Simulation summary

Q: What does GW (G0W0@LDA) give for trigonal Na3ClI2 in P-3m1, trigonal (-1.5% equibiaxial strain in (0001))?
A: The calculated band-gap energy is 5.14 eV.

Task: estimate the PBE+U result for orthorhombic MoMgO4 in Cmcm, orthorhombic.
Answer: calculated band-gap energy 3.88 eV
In the lab, MoMgO4 (C2/m) shows an optical gap of 4.97 eV (the energy at which the edge's Urbach tails converge, from 100 to 500 K, by optical absorption, on a single crystal).

Q: What does GW (G0W0@PBE) give for monoclinic GeSi2O6 in C2, monoclinic?
A: The calculated band-gap energy is 7.94 eV.

Q: What does DFT (PBE) give for YGa4N5 in R-3m (on the lattice of YSc4N5)?
A: The calculated band-gap energy is 0.22 eV.

Q: What does LAK give for tetragonal NbTaCN in P4/mmm, tetragonal (+2.4% equibiaxial strain in (001))?
A: The calculated band-gap energy is 0.00 eV.

Q: What does LAK give for HfZrN2 in Amm2?
A: The calculated band-gap energy is 0.00 eV.

Task: estimate the r2SCAN meta-GGA result for orthorhombic Sn4Pt in Ccce, orthorhombic.
Answer: calculated band-gap energy 0.00 eV
Measurements on it find a band gap of 0 eV (orthorhombic Sn4Pt type, metallic, no gap).

Task: estimate the AM05 result for B2 RhFe in Pm-3m.
Answer: calculated band-gap energy 0.00 eV

Q: What does GFN1-xTB (tight binding) give for PbSi7C8 in P3m1 (at 8 GPa)?
A: The calculated band-gap energy is 1.43 eV.

Q: What does DFT (PBEsol) give for tetragonal BiAgCs2Br6 in P4/mmm, tetragonal (under uniaxial strain of +4.5% in the [100] direction)?
A: The calculated band-gap energy is 0.00 eV.
Measurements on BiAgCs2Br6 (double perovskite, Fm-3m) find a band gap of 2.19 eV (earlier high-pressure experiment).

Q: What does GW (G0W0@PBE) give for TiO2-II?
A: The calculated band-gap energy is 4.09 eV.
When TiO2 (Pbcn) is measured, the band gap is 3.18 eV (powder, nanostructure, valence-loss EELS and UV-VIS diffuse reflectance).

Task: estimate the r2SCAN+rVV10 result for trigonal WSnS3Se in P3m1, trigonal.
Answer: calculated band-gap energy 0.00 eV

Q: What does WC give for trigonal HfSiC2 in P3m1, trigonal (at the lattice parameters of TiSiC2)?
A: The calculated band-gap energy is 0.79 eV.

Task: estimate the WC result for rhombohedral VNbC2 in R-3m, rhombohedral.
Answer: calculated band-gap energy 0.00 eV

Task: estimate the HSE06 hybrid DFT result for alpha-VAg3O4 (-2.25% equibiaxial strain in (001)).
Answer: calculated band-gap energy 2.05 eV

Q: What does DFT-LDA give for orthorhombic TaSbO5 in Pmc2_1, orthorhombic?
A: The calculated band-gap energy is 1.29 eV.